monoclinic tungsten diarsenide (#12)
functional: PBEsol
volume: 16.7 Å³ per atom

Zr6NiIn2 (P-62m)
functional: HSE12
volume: 21.6 Å³ per atom

LaInTe2 (R3m), +2% uniaxial strain along [11-20]
functional: r²SCAN
volume: 38.5 Å³ per atom

rhombohedral Au2NiSr (#160)
functional: PET-OMat-S (machine-learned potential)
volume: 22.9 Å³ per atom

hexagonal Al3Nb2Ni (#194)
functional: PET-OMat-S (machine-learned potential)
volume: 15.0 Å³ per atom

tetragonal ordered MgS0.25Se0.75 (#121)
functional: PBEsol
volume: 25.2 Å³ per atom

rhombohedral Cd4SeTe4Zn (#160)
functional: PBEsol
volume: 31.6 Å³ per atom

Sn3Ge2C (I-4m2), -2% uniaxial strain along [001]
functional: PET-OMAD-S (machine-learned potential)
volume: 23.6 Å³ per atom

monoclinic Ag3AlGa2O6 (#12), -1% uniaxial strain parallel to [001]
functional: PBEsol
volume: 11.6 Å³ per atom

SnCl3 (C2/m), at 4 GPa
functional: PBEsol+D3
remark: doubtful: the cells may differ in a second way, such as a distortion that only some of them made, so their differences needn't come from the stated change
volume: 23.3 Å³ per atom

cubic CuPtRhTa (#216)
functional: HSE06
volume: 14.6 Å³ per atom

InGa4PSb4 (I-4)
functional: HSE06
volume: 28.0 Å³ per atom

tetragonal As2BiCsZn4 (#123), under 0.5 GPa pressure
functional: r²SCAN
volume: 25.0 Å³ per atom

InGaAl3Sb5 (Imm2)
functional: HSE06
volume: 30.3 Å³ per atom

tetragonal ordered Mg0.8Hg0.2O (#87)
functional: TPSSh
volume: 10.6 Å³ per atom

hexagonal tantalum phosphide (#189)
functional: optB86b-vdW
volume: 17.9 Å³ per atom

ZrWSn2Se6S2 (C2/m)
functional: r²SCAN
volume: 25.8 Å³ per atom

Sn2Si3C4Ge (R3m), at 6 GPa
functional: r2SCAN+SOC
volume: 13.9 Å³ per atom

orthorhombic BaGe6Ir2Sr (#38)
functional: r²SCAN
volume: 20.8 Å³ per atom

tetragonal I5In4Rb (#87)
functional: PBE0+SOC
volume: 45.1 Å³ per atom

rhombohedral As2CsCu3K2 (#166)
functional: PBEsol+D3
volume: 24.2 Å³ per atom

rhombohedral thallium bismuth telluride (#160)
functional: PBEsol
volume: 34.2 Å³ per atom

cubic CrMnNb2 (#225)
functional: LDA
volume: 13.8 Å³ per atom

tetragonal Ga2GeTe (#122), under 4 GPa pressure
functional: r²SCAN
volume: 24.9 Å³ per atom

trigonal potassium indium tungstate (#164)
functional: PET-OMat-S (machine-learned potential)
volume: 19.1 Å³ per atom
experiment: KInW2O8 (P-3c1): volume = 17.56 Å³/atom (diffraction)

PtPd3 (I4/mmm)
functional: MS0
volume: 14.5 Å³ per atom

monoclinic N2OZr2 (#12)
functional: r2SCAN+rVV10
volume: 14.6 Å³ per atom

CoGeN2 (P63/mmc)
functional: vdW-DF2
volume: 11.4 Å³ per atom

rhombohedral scandium oxide (#148)
functional: PBEsol
volume: 12.2 Å³ per atom
experiment: Sc2O3 (Ia-3): volume = 11.89 Å³/atom (296 K, diffraction)

hexagonal GeHf2N (#194), biaxial ε∥ = +1.2%, (0001) plane
functional: PBEsol
volume: 15.1 Å³ per atom

orthorhombic Ag3CaGa2 (#65)
functional: rev-vdW-DF2
volume: 19.9 Å³ per atom

cubic AgSbSn (#216), +1.5% uniaxial strain parallel to [001]
functional: r²SCAN
volume: 26.4 Å³ per atom